We ran LDA+SOC on ZrTiTe4 in P2/m (+2.4% biaxial strain in the (100) plane) and found that its DOS within ~0.2 eV of E_F is 0.443 states/eV per atom. We ran TM on ScFeO3 in Amm2, no. 38 (remark: not the ground state) and found that its DOS within ~0.2 eV of E_F is 0.292 states/eV per atom, its spin polarisation in the vicinity of the Fermi level is -39.08 % and its maximum local spin moment is 3.824 Bohr magnetons. Measurements on ScFeO3 (R3c) find an ordered moment of 3.71 μB (for Fe, 5 K, neutron powder diffraction). When molybdenum diphosphide in Fd-3m, no. 227 is calculated with r²SCAN, the DOS within ~0.2 eV of E_F is 0.661 states/eV per atom. When L12 Ni3Sn in Pm-3m is calculated with LDA, the DOS within ~0.2 eV of E_F is 0.669 states/eV per atom, the average electron speed at the Fermi level is 1.610 10⁵ m/s, the directionally averaged bare plasma frequency is 1.947 eV and the bulk resistivity × MFP, directional mean is 24.57 10⁻¹⁶ Ω m². We ran HISS on SrMg2Pb2 in I4/mmm, no. 139 (remark: doubtful) and found that its DOS within ~0.2 eV of E_F is 0.372 states/eV per atom. We ran PBEsol on LuZr3N4 in Cmmm, no. 65 and found that its DOS within ~0.2 eV of E_F is 0.268 states/eV per atom, its G_Hill is 166.3 GPa, its VRH-averaged elastic modulus E is 408.4 GPa, its ν_VRH is 0.228, its polycrystalline longitudinal elastic wave velocity v_l is 7.356 km/s and its polycrystalline transverse sound velocity is 4.367 km/s. When Mn2CoZn in P4mm, no. 99 (at 5 GPa) is calculated with PBEsol (remark: doubtful), the DOS within ~0.2 eV of E_F is 0.979 states/eV per atom, the average electron speed at the Fermi level is 1.437 10⁵ m/s, the spin polarisation in the vicinity of the Fermi level is 63.06 % and the maximum local spin moment is 2.058 Bohr magnetons. We ran r²SCAN+D3(BJ) on Hf3S2SeTe3 in R3, no. 146 ((0001)-plane biaxial strain: -3%, cell clamped out of plane) and found that its DOS within ~0.2 eV of E_F is 0.215 states/eV per atom, its total energy per atom referenced to zero strain is 18.84 meV/atom and its mean biaxial stress (tension positive) is -3.947 GPa.